{"formula": "Sr₂SeBr₂", "sg": "C2/m, no. 12", "xc": "vdW-DF3-opt2", "V/N [Å3/atom]": 33.7}
{"formula": "Mg2Ga", "sg": "P4/nmm", "xc": "PBEsol", "(ρλ)_c [10⁻¹⁶ Ω m²]": 20.42}
{"formula": "InCd₂AgS₄", "sg": "I4̄2m, no. 121", "case": "at 3 GPa", "xc": "evGW0@PBEsol", "calculated smallest direct gap [eV]": 1.656}
{"formula": "ordered Rb₁.₅K₀.₅Po", "sg": "P4̄m2, no. 115", "xc": "r2SCAN+D3(BJ)-ATM", "largest normal-mode wavenumber at the simulation cell's Brillouin-zone center [cm^-1]": 104.0, "K₂Po–Rb₂Po mixing energy (Fm3̄m endmembers as reference) [meV atom⁻¹]": 4.546}
{"formula": "Mo₂Ta", "sg": "Cmmm, no. 65", "xc": "HSE06", "DOS near EF (about ±0.2 eV) [states/eV per atom]": 0.410}
{"formula": "NiAuSn", "sg": "I4/mmm", "case": "+1.5% uniaxial strain along [100], other dimensions held", "xc": "r2SCAN+rVV10", "DOS near EF (about ±0.2 eV) [states/eV per atom]": 0.644, "strain energy [meV atom⁻¹]": 2.032, "stress along the uniaxial loading direction (positive for tension) [GPa]": 2.486}
{"formula": "monoclinic wolframite-type WCuO₄", "xc": "HSE06", "remark": "not the ground state; without LO-TO splitting", "highest Γ-point phonon frequency [cm^-1]": 958, "measured": "WCuO4 (P-1): highest zone-centre phonon = 906 cm⁻¹ (single crystal, Raman scattering)"}
{"formula": "AlLa₂Mg", "sg": "P4/mmm, no. 123", "xc": "LDA", "DOS near EF (about ±0.2 eV) [states/eV per atom]": 0.916, "Fermi-surface average of vF [10⁵ m/s]": 2.880}
{"formula": "PbNa₂GeSe₄", "sg": "Cm, no. 8", "case": "+0.75% biaxial strain in the (010) plane", "xc": "r2SCAN", "V/N [Å3/atom]": 25.6}
{"formula": "TlLuSSe", "sg": "P6̄m2, no. 187", "xc": "LDA", "calculated smallest direct gap [eV]": 2.092}
{"formula": "TaMo4VC3", "sg": "P3m1", "xc": "PET-OMat-S (machine-learned potential)", "bulk modulus B0 [GPa]": 243}
{"formula": "CuFeBa₄O₆", "sg": "C2/m, no. 12", "xc": "HSE06", "ΔHf [eV atom⁻¹]": -2.19}
{"formula": "Cs2TeS2", "sg": "Cmc21", "xc": "r2SCAN", "electron band mass [m0]": 0.61}
{"formula": "Ga₄As₂BiP", "sg": "I4̄, no. 82", "xc": "LDA", "V/N [Å3/atom]": 23.5}
{"formula": "Ca3Zn3BiAs2H3", "sg": "R3", "xc": "WC", "electron band mass [m0]": 0.27}
{"formula": "ordered MgS₀.₅Te₀.₅", "sg": "P3m1, no. 156", "case": "+2.25% biaxial strain in the (0001) plane, other dimensions held", "xc": "HSE06", "lowest zone-centre optic mode frequency (negative when imaginary) [cm^-1]": 69.85}